DFT results

Calculations on ScTlGeBr6 in P312 with MGGAC (remark: doubtful) yield an effective mass of electrons of 3.55 m₀.

Calculations on HgIn4P4Se in R3m with DFT-PBEsol yield an atomic volume of 26.0 Å³ per atom.

With SevenNet-0 (machine-learned potential), we obtain for BaZn2GeGa in I4mm, no. 107 a wavenumber of the lowest-lying optical phonon at the Brillouin zone centre (negative if imaginary) of 39.15 cm-1.

Calculations on LaPO4 in I41/a with DFT-r2SCAN (remark: without LO-TO splitting) yield a highest Γ-point phonon frequency of 1010 cm-1. In experiments on LaPO4 (P21/c), the highest zone-centre phonon is 1092 cm⁻¹ (powder, 295 K, infrared absorption).

With DFT-PBEsol, we obtain for Cd2Hg2SSe3 in Pm an enthalpy of formation of -0.39 eV atom⁻¹.

With DFT-r2SCAN, we obtain for Ga2InSb2 in P-3m1 a basal-plane resistivity due to electron-phonon scattering at room temperature of 34.24 micro-ohm cm, a phonon-limited resistivity along the c axis at room temperature of 38.48 micro-ohm cm, an electron-phonon coupling strength λ of 0.727 and an electronic MFP λ_e (T = 300 K) of 5.492 nm.

Calculations on NbPd2 in C2/m with DFT (LDA) yield a DOS near E_F (about ±0.4 eV) of 0.627 states/eV per atom.

With DFT-r2SCAN, we obtain for Ga2Al2TeS3Se2 in P1 a wavenumber of the lowest-lying optical phonon at the Brillouin zone centre (negative if imaginary) of 61.77 cm-1.